Benchmark for Mg3(BO3)(OH)3 (P63/m)

Volume: calculated: r2SCAN 8.52 Å³/atom; r2SCAN+rVV10 8.45 Å³/atom | measured: 8.27 Å³/atom (diffraction)